SOGGA11 run on Fe13Co2 (space group C2/m) finished: density of states within about 0.4 eV of the Fermi level = 0.963 states/eV per atom, spin polarisation near the Fermi level = 17.97 %, largest spin moment on one atom = 2.463 μB
DFT-LDA run on AlCu4 (space group #198) (remark: doubtful) finished: density of states within about 0.4 eV of the Fermi level = 0.297 states/eV per atom
optB88-vdW+U run on CaCu2Al (space group R-3m), on the lattice of BaCu2Al finished: density of states within about 0.2 eV of the Fermi level = 0.509 states/eV per atom, mean Fermi velocity = 6.996 10⁵ m/s
MACE-MPA-0 (machine-learned potential) run on NiMn4C2As (space group #187), biaxial ε∥ = -0.8%, (11-20) plane finished: volume = 10.6 Å³/atom
DFT (PBEsol) run on Sn3PtS6Se2 (space group #5) finished: hole mass (harmonic mean over directions) = 0.913 m_e
DFT (r2SCAN) run on HfLi2K2Te4 (space group #12) finished: volume = 30.1 Å³/atom
EAM (force field) run on Pt2Al (space group Pnma), -2.4% biaxial strain in the (010) plane (remark: doubtful: it relaxed to a cell whose proportions differ from the given one's by over 8%) finished: energy relative to the unstrained cell = 12.06 meV/atom, mean in-plane stress, positive in tension = -5.411 GPa
DFT (r2SCAN) run on AlNi4Hf2Mg (space group #164), biaxial ε∥ = +0.5%, (10-10) plane finished: calculated band gap = 0.00 eV
DFT (r2SCAN) run on Co2BaAs2 (space group #139) finished: density of states within about 0.2 eV of the Fermi level = 0.936 states/eV per atom
DFT (r2SCAN) run on K2SnF6 (potassium hexafluorostannate) (space group #225) finished: mean electron effective mass = 0.70 m_e
hybrid DFT (HSE06) run on BiInAu2Pt (space group #156) finished: formation energy = -0.03 eV/atom
DFT (PBEsol) run on GaIn3AlN5 (space group Imm2) finished: formation energy = -0.35 eV/atom
DFT (r2SCAN) run on ZnPtHfMg (space group #131) finished: formation energy = -0.64 eV/atom
DD-RSH-CAM run on HgPtF6 (space group #148), +0.8% uniaxial strain parallel to [0001] finished: calculated smallest direct gap = 6.106 eV
LDA (VWN) run on Ni2Cu (space group P-3m1) finished: density of states within about 0.2 eV of the Fermi level = 1.375 states/eV per atom, mean Fermi velocity = 2.434 10⁵ m/s, spin polarisation near the Fermi level = -65.68 %, largest spin moment on one atom = 0.447 μB
DFT (PBEsol) run on Li2MgSiS4 (space group #39) finished: highest zone-centre vibration of the computed cell = 607.6 cm⁻¹, energy relative to the I-42m order = 150.4 meV/atom
DFT-LDA run on C20H16 (space group P-1), at 3 GPa (remark: doubtful) finished: hole mass (harmonic mean over directions) = 2.386 m_e
AM05 run on Ti5TaRu6 (space group Cmmm), -2% biaxial strain in the (100) plane finished: calculated band gap = 0.00 eV
MACE-MPA-0 (machine-learned potential) run on CrZr4S4 (space group #87) finished: shear modulus (Hill average) = 35.13 GPa, Young's modulus (Hill average) = 94.27 GPa, elastic constant C11 = 124.3 GPa, elastic constant C12 = 84.91 GPa, elastic constant C13 = 74.13 GPa, elastic constant C33 = 187.1 GPa
DFT (PBEsol) run on CoTi3Cu4 (space group P4mm) finished: formation energy = -0.06 eV/atom
r2SCAN+D3(BJ) run on ordered W0.25Mo0.75S1.5Se0.5 (space group #44), external pressure of 1 GPa finished: hole mass (harmonic mean over directions) = 0.719 m_e
OFR2 run on W2IrRh3Al2 (space group Cmmm) (remark: doubtful: it includes the strain energy of another functional's geometry) finished: formation energy = -0.61 eV/atom
hybrid DFT (HSE06) run on ordered PbS0.5Te0.5 (space group #166), R3m atomic arrangement with 50% mixed pairs finished: volume = 30.3 Å³/atom
DFT (PBEsol) run on L12 YPd3 (space group Pm-3m), on the lattice of NpPd3 finished: mean distance to the nearest neighbour = 2.882 Å, mean distance from the Y site to its 12 nearest neighbours = 2.882 Å
r2SCAN+D3(BJ) run on AsSe (arsenic monoselenide) (space group #14) finished: volume = 26.8 Å³/atom; vs observed: volume = 26.65 Å³/atom (diffraction)
GAM run on VGe2 (vanadium digermanide) (space group #180), biaxial ε∥ = +1.2%, (11-20) plane finished: volume = 14.3 Å³/atom
MACE-MPA-0 (machine-learned potential) run on TiMg2S4 (space group #164) (remark: without LO-TO splitting) finished: highest zone-center phonon frequency = 410 cm-1
BEEF-vdW run on Zn2CuPdSr4 (space group #187) finished: formation energy = -0.33 eV/atom
vdW-DF-cx run on KCl3 (potassium trichloride) (space group #166) finished: calculated band gap = 2.26 eV
EAM (force field) run on ordered TaW0.5Mo0.5Co4 (space group #156) finished: elastic constant C44 = 51.61 GPa, Poisson's ratio (Hill average) = 0.347, longitudinal speed of sound in a polycrystal = 4.848 km/s, transverse speed of sound in a polycrystal = 2.345 km/s, elastic Debye temperature = 334.2 K
DFT (PBEsol) run on KTlS (space group #62) finished: volume = 29.1 Å³/atom
DFT (r2SCAN) run on Nb2Ta9 (space group #12) finished: density of states within about 0.4 eV of the Fermi level = 1.286 states/eV per atom